- NbHfTiC3 in I4mm, (110)-oriented surface, slab thickness = 4.5 Å: DFT (PBEsol) γ_surf 1.97 J/m^2
- calcium oxide, Sc substitutional on Ca, site fraction 1/16: DFT-LDA (remark: doubtful) total spin magnetic moment of the cell 0.359 Bohr magnetons, largest local magnetic moment (spin contribution) 0.071 Bohr magnetons
- NiPtFe4 in Pmmm: DFT (PBEsol) compression modulus 206 GPa
- WNbTa2C4 in P4mm, (110)-oriented surface, slab thickness = 6.6 Å: hybrid DFT (HSE06) (remark: doubtful: it includes the strain energy of another functional's geometry) γ_surf 1.58 J/m^2
- Ca3BaSe4 in P4/mmm, (110)-oriented surface, slab thickness = 12.2 Å: EV93 ionization energy 4.04 eV
- TiSi3C4 in Amm2, neutral Li at an interstitial site, 64-atom supercell, referenced to the pure elements: DFT (PBEsol) defect formation energy 0.75 eV
- pyrochlore indium germanate: DFT (PBEsol) volume 10.6 A^3/atom; vs experiment: In2Ge2O7 (C2/m): volume = 12.73 Å³/atom (300 K, diffraction)
- PtMnBaO6 in P312, neutral native O interstitial, periodic cell with 27 atoms: DFT (PBEsol) total spin magnetic moment of the cell 5 Bohr magnetons, largest local magnetic moment (spin contribution) 1.772 Bohr magnetons
- W5Mo3 in Pmm2, neutral W vacancy (site 1 of 5), 32-atom cell: OFR2 DOS near EF (about ±0.4 eV) 0.543 states/eV per atom
- RuCo2CuAl4 in I4/mmm, (100) surface, 9.8 Å film: r²SCAN+rVV10 γ_surf 2.33 J/m^2
- Zn3ScMg in P21/m, neutral Zn monovacancy (3-fold site), periodic cell with 40 atoms: DFT (PBEsol) DOS near EF (about ±0.4 eV) 0.552 states/eV per atom
- MnCa2Br6 in P-31m: hybrid DFT (HSE06) computed widest DOS gap near the Fermi level EF 4.893 eV, computed E_gap (HOMO-LUMO) 4.893 eV, largest local magnetic moment (spin contribution) 4.576 Bohr magnetons